{"compound": "Ti3GaC", "space_group": "Cmcm, #63", "system": "-2.4% uniaxial strain parallel to [001]", "method": "r2SCAN", "cell length a [Å]": 3.147, "unit-cell parameter b [Å]": 10.75, "unit-cell parameter c [Å]": 8.200, "crystallographic density Dx [g/cm³]": 5.395, "average nearest-neighbor distance [Å]": 2.220, "smallest first-neighbour distance of titanium [Å]": 2.101}
{"compound": "CaCdCu4O6", "space_group": "Pmm2, #25", "system": "+3% isotropic strain within the (100) plane", "method": "r2SCAN", "cell length a [Å]": 3.970, "unit-cell parameter b [Å]": 10.31, "unit-cell parameter c [Å]": 3.661, "crystallographic density Dx [g/cm³]": 5.569, "average nearest-neighbor distance [Å]": 1.948, "maximum distance from Cu to its first-shell neighbors [Å]": 1.992}
{"compound": "ScHfTaO6", "space_group": "P4_2nm, #102", "method": "r2SCAN", "cell length a [Å]": 4.789, "unit-cell parameter c [Å]": 9.481, "crystallographic density Dx [g/cm³]": 7.643, "average nearest-neighbor distance [Å]": 2.013}
{"compound": "Cs2OsO2F4", "space_group": "C2/m, #12", "method": "r2SCAN", "cell length a [Å]": 10.68, "unit-cell parameter b [Å]": 6.365, "unit-cell parameter c [Å]": 4.986, "crystallographic density Dx [g/cm³]": 5.530, "average nearest-neighbor distance [Å]": 2.158, "β angle of the conventional unit cell [deg]": 90.46}
{"compound": "strontium orthogermanate (Sr2GeO4)", "space_group": "I4/mmm, #139", "method": "r2SCAN", "cell length a [Å]": 3.835, "unit-cell parameter c [Å]": 12.35, "crystallographic density Dx [g/cm³]": 5.703, "average nearest-neighbor distance [Å]": 2.074}
{"compound": "CaZrHf2O7", "space_group": "C2, #5", "system": "-1% isotropic strain within the (001) plane", "method": "HSE06", "cell length a [Å]": 6.748, "unit-cell parameter b [Å]": 9.176, "unit-cell parameter c [Å]": 5.510, "crystallographic density Dx [g/cm³]": 5.920, "average nearest-neighbor distance [Å]": 1.996, "smallest first-neighbour distance of oxygen [Å]": 1.937}
{"compound": "chalcopyrite AgGaS2", "space_group": "I-42d", "method": "r2SCAN", "cell length a [Å]": 5.756, "unit-cell parameter c [Å]": 10.39, "crystallographic density Dx [g/cm³]": 4.663, "average nearest-neighbor distance [Å]": 2.354, "smallest first-neighbour distance of silver [Å]": 2.556, "maximum distance from Ag to its first-shell neighbors [Å]": 2.556, "measured": "a = 5.755, c = 10.28 Å (chalcopyrite, 298 K), density = 4.58 g/cm³"}
{"compound": "tin monoxide (SnO)", "space_group": "Pmn2_1, #31", "system": "-1% isotropic strain within the (001) plane", "method": "r2SCAN+rVV10", "cell length a [Å]": 3.270, "unit-cell parameter b [Å]": 5.699, "crystallographic density Dx [g/cm³]": 5.902, "average nearest-neighbor distance [Å]": 2.116, "smallest first-neighbour distance of oxygen [Å]": 2.116, "maximum distance from O to its first-shell neighbors [Å]": 2.121, "measured": "unstrained SnO (tetragonal, PbO (red) type, P4/nmm): density = 6.25 g/cm³"}
{"compound": "ilmenite sodium niobate", "system": "+2% isotropic strain within the (0001) plane", "method": "r2SCAN", "cell length a [Å]": 5.449, "unit-cell parameter c [Å]": 15.36, "crystallographic density Dx [g/cm³]": 4.135, "average nearest-neighbor distance [Å]": 1.996, "smallest first-neighbour distance of oxygen [Å]": 1.897, "maximum distance from O to its first-shell neighbors [Å]": 1.897, "measured": "unstrained NaNbO3 (R-3): a = 5.335, c = 15.611 Å (powder, Powder X-ray Rietveld refinement); unstrained NaNbO3 (orthorhombic, Pbcm): density = 4.55 g/cm³"}
{"compound": "Mo2Ag2Cu", "space_group": "I4mm, #107", "system": "at 4 GPa", "method": "r2SCAN", "cell length a [Å]": 2.651, "unit-cell parameter c [Å]": 21.22, "crystallographic density Dx [g/cm³]": 10.49, "average nearest-neighbor distance [Å]": 2.651, "smallest first-neighbour distance of copper [Å]": 2.651, "maximum distance from Cu to its first-shell neighbors [Å]": 2.710}
{"compound": "Al3B3As4Sb2", "space_group": "P3m1, #156", "system": "+0.75% isotropic strain within the (0001) plane", "method": "r2SCAN", "cell length a [Å]": 3.839, "unit-cell parameter c [Å]": 19.03, "crystallographic density Dx [g/cm³]": 4.488, "average nearest-neighbor distance [Å]": 2.294, "smallest first-neighbour distance of antimony [Å]": 2.271, "maximum distance from Sb to its first-shell neighbors [Å]": 2.529}
{"compound": "NaYRuH6", "space_group": "F-43m, #216", "system": "-1.6% isotropic strain within the (111) plane", "method": "r2SCAN", "cell length a [Å]": 6.942, "crystallographic density Dx [g/cm³]": 4.349, "average nearest-neighbor distance [Å]": 1.858, "smallest first-neighbour distance of sodium [Å]": 2.434, "maximum distance from Na to its first-shell neighbors [Å]": 2.478, "out-of-plane strain ε⊥ for the (111) orientation [%]": 0.968}
{"compound": "Mg5InAl", "space_group": "P4/mmm, #123", "method": "r2SCAN", "cell length a [Å]": 4.628, "unit-cell parameter c [Å]": 7.586, "crystallographic density Dx [g/cm³]": 2.692, "average nearest-neighbor distance [Å]": 2.927}
{"compound": "GeSiO4", "space_group": "Cmmm, #65", "method": "r2SCAN", "cell length a [Å]": 6.047, "unit-cell parameter b [Å]": 6.112, "unit-cell parameter c [Å]": 2.776, "crystallographic density Dx [g/cm³]": 5.332, "average nearest-neighbor distance [Å]": 1.804, "smallest first-neighbour distance of germanium [Å]": 1.854}
{"compound": "RbNbSe3", "space_group": "Cmc2_1, #36", "system": "-1% isotropic strain within the (001) plane", "method": "r2SCAN", "cell length a [Å]": 7.405, "unit-cell parameter b [Å]": 12.69, "unit-cell parameter c [Å]": 6.199, "crystallographic density Dx [g/cm³]": 4.736, "average nearest-neighbor distance [Å]": 2.677, "smallest first-neighbour distance of selenium [Å]": 2.411}
{"compound": "Sc3CoIn2", "space_group": "P4/mmm", "method": "PBEsol", "cell length a [Å]": 3.200, "unit-cell parameter c [Å]": 11.30, "crystallographic density Dx [g/cm³]": 6.074, "average nearest-neighbor distance [Å]": 2.882}
{"compound": "BiSbSeTe2", "space_group": "P2/m, #10", "system": "-0.75% uniaxial strain parallel to [010]", "method": "r2SCAN+D3(BJ)", "cell length a [Å]": 7.384, "unit-cell parameter b [Å]": 4.214, "unit-cell parameter c [Å]": 10.56, "crystallographic density Dx [g/cm³]": 6.923, "average nearest-neighbor distance [Å]": 2.996, "smallest first-neighbour distance of bismuth [Å]": 3.039}
{"compound": "MgBeGe2P4", "space_group": "I-4, #82", "system": "-2.4% isotropic strain within the (001) plane", "method": "r2SCAN", "cell length a [Å]": 5.297, "unit-cell parameter c [Å]": 10.94, "crystallographic density Dx [g/cm³]": 3.272, "average nearest-neighbor distance [Å]": 2.254, "smallest first-neighbour distance of germanium [Å]": 2.320, "maximum distance from Ge to its first-shell neighbors [Å]": 2.336}
{"compound": "FeNiZn2", "space_group": "P4/mmm, #123", "method": "r2SCAN", "cell length a [Å]": 2.615, "unit-cell parameter c [Å]": 7.089, "crystallographic density Dx [g/cm³]": 8.404, "average nearest-neighbor distance [Å]": 2.524}
{"compound": "NaCuC2", "space_group": "P4/mmm, #123", "method": "HSE06", "cell length a [Å]": 3.791, "unit-cell parameter c [Å]": 4.963, "crystallographic density Dx [g/cm³]": 2.573, "average nearest-neighbor distance [Å]": 1.774, "measured": "a = 3.766 Å (X-ray powder diffraction)"}
{"compound": "SrAgCuSi2", "space_group": "F222, #22", "method": "PBEsol", "cell length a [Å]": 5.995, "unit-cell parameter b [Å]": 6.011, "unit-cell parameter c [Å]": 10.12, "crystallographic density Dx [g/cm³]": 5.743, "average nearest-neighbor distance [Å]": 2.601, "average bond length from Ag to its 4 closest atoms [Å]": 2.510}
{"compound": "BeCN2", "space_group": "I-4m2, #119", "system": "-1% uniaxial strain parallel to [001]", "method": "r2SCAN", "cell length a [Å]": 2.982, "unit-cell parameter c [Å]": 8.502, "crystallographic density Dx [g/cm³]": 2.154, "average nearest-neighbor distance [Å]": 1.352, "smallest first-neighbour distance of carbon [Å]": 1.221, "maximum distance from C to its first-shell neighbors [Å]": 1.221}
{"compound": "In2Ga2STe3", "space_group": "P3m1, #156", "system": "+3% isotropic strain within the (0001) plane", "method": "r2SCAN+D3(BJ)", "cell length a [Å]": 4.207, "unit-cell parameter c [Å]": 16.67, "crystallographic density Dx [g/cm³]": 5.094, "average nearest-neighbor distance [Å]": 2.639, "smallest first-neighbour distance of gallium [Å]": 2.435, "maximum distance from Ga to its first-shell neighbors [Å]": 2.707}
{"compound": "Na2YAgI6", "space_group": "R3, #146", "method": "PBEsol", "cell length a [Å]": 7.777, "unit-cell parameter c [Å]": 21.59, "crystallographic density Dx [g/cm³]": 4.423, "average nearest-neighbor distance [Å]": 2.890, "average distance from I to the nearest atom [Å]": 2.834}